DFT results

formula  symmetry  system  theory  remark  result  observed
TaVGa₂  No. 38  -0.8% (001) biaxial strain  DFT (PBEsol)  -  softest optical mode frequency at q = 0 (negative if unstable) 62.97 1/cm  -
ScF₃  No. 164  -  hybrid DFT (HSE06)  -  theoretical bandgap energy 8.18 eV  -
CaAuAs  No. 186  in the unit cell of CaAuSb  DFT (PBEsol)  without LO-TO splitting  highest Γ-point phonon frequency 204 1/cm  -
LaSeCl  Pnma  -  DD-r²SCANH  -  theoretical bandgap energy 2.59 eV  -
SnGe2Si5  P-42m  +1% uniaxial strain along [001]  hybrid DFT (HSE06)  -  theoretical lowest direct bandgap 0.774 eV  -
Pd₂AuIn₄  No. 12  -  BLYP  -  formation energy -0.34 eV/atom  -
half-Heusler TiCoSb  F-43m  +0.75% biaxial strain in the (001) plane  DFT (PBEsol)  -  softest optical mode frequency at q = 0 (negative if unstable) 230.7 1/cm; average κ_L at 300 K 23.00 W m-1 K-1; lattice thermal conductivity perpendicular to the c axis at 300 K 22.78 W m-1 K-1; c-axis lattice thermal conductivity at 300 K 23.42 W m-1 K-1; κ_l,avg (300 K, no isotope scattering) 23.54 W m-1 K-1  unstrained TiCoSb (F-43m): thermal conductivity 19 W/(m K) (polycrystal, 295 K), thermal conductivity 25 W/(m K) (300 K)
theta-Al₂O₃  -  under uniaxial strain of +2.4% in the [100] direction  rigid-ion Morse (force field)  -  elastic strain energy 2.360 meV atom⁻¹; stress along the uniaxial loading direction (positive for tension) 3.659 GPa  -